formula	symmetry	case	functional	result	experimental value
Mn2CoNi	Pmmm	-1.5% biaxial strain in the (001) plane	PBEsol	maximum first-shell bond length around nickel 2.477 Å; strain perpendicular to the (001) plane 0.919 %	-
Ag4FCl3	P4/mmm	-0.5% biaxial strain in the (110) plane	SevenNet-0 (machine-learned potential)	average volume per atom 20.9 Å³ per atom	-
InGaAlSb3	P3m1	-	AM05	average volume per atom 30.9 Å³ per atom	-
CdCl2	R-3m	+1.5% uniaxial strain along [1-100]	LDA	average volume per atom 23.2 Å³ per atom	unstrained CdCl2 (R-3m): volume = 24.94 Å³/atom (diffraction)
ordered Zr₀.₅Ti₀.₅N	C2/m	C2/m order	LDA	calculated energy gap 0.00 eV	-
Pt2CuAl6	I4/mmm	+0.75% biaxial strain in the (001) plane	EAM (force field)	wavenumber of the lowest-lying optical phonon at the Brillouin zone centre (negative if imaginary) -33.48 1/cm	-
ordered In₀.₅Ga₀.₅N	P3m1	P3m1 order with 50% unlike pairs	LDA	calculated energy gap 0.45 eV	In0.5Ga0.5N (alloy, wurtzite, P63mc): band gap = 1.75 eV (film, 295 K, optical absorption)
C4 Mo1 Nb1 Ta2	Cm	-	PBE	DOS near EF (about ±0.2 eV) 0.297 states/eV per atom	-
ordered NaTa₀.₅Nb₀.₅O₃	R3	+0.75% shear strain between [1-100] and [0001]	PBE0@PBE	calculated Eg^dir 7.043 eV	-
In3AlAs4	Cm	-	PBE0	calculated Eg^dir 1.622 eV	-
alpha-zirconium	-	-	PBEsol	DOS near EF (about ±0.2 eV) 1.028 states/eV per atom; Fermi velocity averaged over the Fermi surface 2.881 10⁵ m/s; direction-averaged Drude plasma frequency 4.126 eV; basal-plane Drude plasma energy ħω_p 3.961 eV; ħω_p,c 4.438 eV; ⟨ρλ⟩ (orientational average) 12.59 10⁻¹⁶ Ω m²	-
Ca3 Co3 Cu5 Sn4	Cc	-	PBE	average volume per atom 18.2 Å³ per atom	-